{"compound": "Ba1 O6 Pb1 Sn1 Ti1", "space_group": "Pmmm", "method": "PBEsol", "mean electronic relative permittivity": 6.201, "long-wavelength refractive index (mean over directions)": 2.490}
{"compound": "Al1 As1 In5 P5", "space_group": "Pm", "system": "v_{In}⁰ (site 1 of 5), 24-atom cell", "method": "HSE06", "theoretical widest gap near the Fermi level [eV]": 0.286, "theoretical gap between filled and empty levels [eV]": 0.000}
{"compound": "γ-TaNO", "method": "HSE06@PBE", "theoretical band gap [eV]": 3.6, "expt.": "band gap 2.03 eV (powder, optical)"}
{"compound": "Ag2 Se3 Sn1", "space_group": "Fdd2", "system": "(010) surface plane, 19.2 Å film", "method": "r2SCAN", "electron affinity [eV]": 5.1}
{"compound": "Hf2 In1 Zn1", "space_group": "P4/mmm", "system": "(110) surface plane, 4.3 Å film", "method": "PET-OMAD-S (machine-learned potential)", "surface energy [J/m2]": 1.6}
{"compound": "BaHAt", "space_group": "P4/nmm", "method": "r2SCAN", "formation energy [eV/atom]": -1.5}
{"compound": "Ag2 Cu1 Sb1 Se4", "space_group": "I-42m", "system": "Li_{Ag}, 1 in 8", "method": "HSE06", "density of states within about 0.4 eV of the Fermi level [states/eV per atom]": 0.076}
{"compound": "Cu4 Mo1 Pt5", "space_group": "P4/mmm", "system": "(101) surface plane, 8.2 Å film", "method": "HSE06", "theoretical band gap [eV]": 0.0}